DFT results

* CsN3 in P4/mmm: PET-OMAD-S (machine-learned potential) V/N 21.9 A^3/atom
* tetragonal HfZr₂VO₈ in No. 115: optB88-vdW magnetization M 0.08 μB/atom
* rhombohedral Li₂TaNbO₆ in No. 148: LDA bulk modulus B_0 160 GPa
* hexagonal silica (SiO₂) in No. 182: PBE (remark: without LO-TO splitting) highest optical phonon frequency at Γ 1226 cm⁻¹; vs measured: SiO2 (rutile (stishovite), P42/mnm): highest zone-centre phonon = 967 cm⁻¹ (Raman scattering)
* orthorhombic TaNb₃O₈ in No. 47, (001) biaxial strain, ε = +1.5%: r2SCAN lattice parameter a 2.942 Å, b lattice parameter 7.086 Å, cell parameter along the c axis 6.946 Å, theoretical density 6.741 g/cm³, mean nearest-neighbour (NN) spacing 2.028 Å, min. Ta–1NN distance 1.990 Å
* Hg2TeS in R-3m: PBE electronic density of states at the Fermi level N(E_F) 0.542 states/eV per atom, average band velocity magnitude at E_F 7.521 10⁵ m/s
* NiO, sheet: LDA DOS within ~0.4 eV of E_F 0.858 states/eV per atom, mean in-plane stiffness (2D Young's modulus) 112.5 N/m
* monoclinic Pd₂NiPtGe₄ in No. 6, (001) biaxial strain, ε = -1.6%: SevenNet-0 (machine-learned potential) strain energy per atom 2.841 meV/atom, average of the two in-plane principal stresses (tension taken as positive) -1.829 GPa
* orthorhombic ScBa₂Cu₃O₇ in No. 47: MACE-MPA-0 (machine-learned potential) isotropic shear modulus μ (Hill approximation) 45.69 GPa, polycrystalline Young's modulus (Hill) 115.5 GPa, ν_H 0.264, isotropic aggregate V_P 4.891 km s⁻¹, v_t (polycrystal) 2.771 km s⁻¹, elastic-constant Debye temperature T_D 386.6 K
* AlCu in P4/mmm: vdW-DF-cx (remark: without LO-TO splitting) highest optical phonon frequency at Γ 282 cm⁻¹
* rock-salt HfC in Fm-3m: PBE ν_H 0.198, isotropic aggregate V_P 6.217 km s⁻¹, v_t (polycrystal) 3.817 km s⁻¹, elastic-constant Debye temperature T_D 538.4 K; vs measured: Poisson's ratio = 0.18 (cubic), Debye temperature = 552 K (NaCl type, from elastic constants)
* cubic PbCaFeTaO₆ in No. 216: PBE (remark: doubtful) lattice parameter a 7.820 Å, mean nearest-neighbour (NN) spacing 2.096 Å, min. O–1NN distance 1.920 Å, d_max from O to its first coordination shell 1.990 Å
* monoclinic ScCu₂InO₄ in No. 12, -1.5% strain applied along the [001] axis: GLLB-SC (remark: doubtful) hole effective mass m_h* harmonically averaged over directions 3.252 m_e
* orthorhombic tantalum pentoxide (Ta₂O₅) in No. 65, uniaxial strain ∥ [010]: +2%, transverse dimensions constant: PBE (remark: without LO-TO splitting) highest optical phonon frequency at Γ 778 cm⁻¹
* tetragonal HfGeTiSiO₈ in No. 119: PBEsol V/N 10.8 A^3/atom
* rhombohedral TaGe₂Sb in No. 160: r2SCAN lattice parameter a 3.727 Å, cell parameter along the c axis 20.72 Å, theoretical density 8.956 g/cm³, mean nearest-neighbour (NN) spacing 2.646 Å, min. Ge–1NN distance 2.551 Å, d_max from Ge to its first coordination shell 2.655 Å
* tetragonal Mg₃Ag₁₃ in No. 99, (001) biaxial strain, ε = -2%: PET-OMAD-S (machine-learned potential) strain energy per atom 5.203 meV/atom, average of the two in-plane principal stresses (tension taken as positive) -2.566 GPa
* orthorhombic BaPb₂Zr₃O₉ in No. 38, +2% strain applied along the [100] axis: PET-OMAD-S (machine-learned potential) strain energy per atom 3.859 meV/atom, uniaxial stress (+ tensile, − compressive) 4.185 GPa
* NbOsO4 in Cmmm: r2SCAN lattice parameter a 6.828 Å, b lattice parameter 6.867 Å, theoretical density 8.519 g/cm³, mean nearest-neighbour (NN) spacing 2.007 Å, min. O–1NN distance 2.005 Å, d_max from O to its first coordination shell 2.027 Å
* monoclinic Pt₃PdGeSi₃ in No. 6, (010) biaxial strain, ε = +3%: PBE lattice parameter a 5.870 Å, b lattice parameter 3.481 Å, cell parameter along the c axis 6.267 Å, theoretical density 11.01 g/cm³, mean nearest-neighbour (NN) spacing 2.468 Å, min. Ge–1NN distance 2.548 Å
* Fe2SiO4 in Fmm2: LDA (remark: doubtful) DOS within ~0.4 eV of E_F 0.621 states/eV per atom
* 3R-molybdenum disulfide in No. 160, pressurized to 1.5 GPa: PET-OMat-S+D3(BJ) (machine-learned potential) (remark: without LO-TO splitting) highest optical phonon frequency at Γ 454 cm⁻¹; vs measured: MoS2 (P63/mmc) at ambient pressure: highest zone-centre phonon = 470 cm⁻¹ (300 K, infrared reflectivity)
* trigonal Ti₂Sn₂S₇Se in No. 156, -0.8% strain applied along the [11̄00] axis: PET-OMat-S+D3(BJ) (machine-learned potential) strain energy per atom 0.483 meV/atom, uniaxial stress (+ tensile, − compressive) -0.946 GPa
* rhombohedral Ag₂NbOsO₆ in No. 148: MACE-MPA-0 (machine-learned potential) V/N 12.2 A^3/atom